9R-BaRuO3 [R-3m], +1.6% uniaxial strain along [0001], other dimensions held
functional: DFT-r2SCAN
theoretical band gap: 0.00 eV

SrCuO2 [Cmcm], -2% biaxial strain in the (010) plane
functional: DFT-HSE06
remark: doubtful: a missing or small moment may come from starting with too little spin, or none
theoretical band gap: 0.00 eV
lab value: unstrained SrCuO2 (Cmcm): band gap = 1.42 eV (single crystal, 300 K, polarized absorption)

CeSnO4 [P4/nmm], 2 + 2 superlattice
functional: DFT-r2SCAN
theoretical band gap: 1.34 eV

CaAgGa3 [I-4m2], on the lattice of CaMgGa3
functional: DFT-HSE06
theoretical band gap: 0.00 eV

palmierite-type Ba3Nb2O8
functional: DFT-HSE06
theoretical band gap: 6.16 eV

SrPdAg4 [P-6m2], -3% biaxial strain in the (10-10) plane
functional: SG4
theoretical band gap: 0.00 eV

IrRu3 [Pm-3m]
functional: DFT-HSE06
theoretical band gap: 0.00 eV

Al2ZrO5 [Cmcm], +0.5% biaxial strain in the (001) plane
functional: DFT-HSE06
theoretical band gap: 6.45 eV

PdTl2F6 [Fm-3m], -2.25% uniaxial strain along [110]
functional: DFT-HSE06
theoretical band gap: 3.02 eV

Ba2V3O9 [P21], +0.5% biaxial strain in the (001) plane
functional: HSE12
theoretical band gap: 3.69 eV

Y2TeH4 [R-3m], on the lattice of La2TeH4
functional: DFT-HSE06
theoretical band gap: 1.96 eV

aluminium orthovanadate [Fd-3m]
functional: PBEsol+DMFT
theoretical band gap: 3.51 eV

TiPdGe [F-43m], +1.5% biaxial strain in the (110) plane
functional: DFT (LDA)
theoretical band gap: 0.59 eV

MoAgNi2 [I4/mmm]
functional: HISS
theoretical band gap: 0.00 eV

B2NAs [P-4m2], -1.6% uniaxial strain along [001]
functional: PBEsol+D3
theoretical band gap: 0.00 eV

Zr2N2S [I4/mmm]
functional: DFT-r2SCAN
theoretical band gap: 1.55 eV
lab value: Zr2N2S (P63/mmc): optical gap = 2.9 eV (film, nanostructure, 99 nm, ellipsometry)

Ag2ScBSe4 [I-4]
functional: DFT-PBEsol
theoretical band gap: 1.34 eV

InZrPd2 [P4/mmm]
functional: DFT-HSE06
theoretical band gap: 0.00 eV
lab value: InZrPd2 (Heusler, Fm-3m): band gap = 0 eV (a metal, no gap)

LiIrGa2 [Fm-3m]
functional: DFT (LDA)
theoretical band gap: 0.00 eV
lab value: band gap = 0 eV (a metal, no gap)

IrPt3Rh4 [R-3m], at 1.5 GPa
functional: DFT-r2SCAN
theoretical band gap: 0.00 eV

Ga2AsSb [P4/nmm], on the lattice of In2AsSb
functional: DFT-r2SCAN
theoretical band gap: 0.00 eV
lab value: unstrained GaAs0.5Sb0.5 (alloy, F-43m): band gap = 0.81 eV

GeSbS3 [R-3]
functional: HSE06+D3(BJ)
theoretical band gap: 1.03 eV

FeCoSn4 [I422]
functional: BEEF-vdW
theoretical band gap: 0.00 eV

NaLiRaSnSe4 [I-4], +3.6% uniaxial strain along [001], other dimensions held
functional: DFT-HSE06
theoretical band gap: 2.86 eV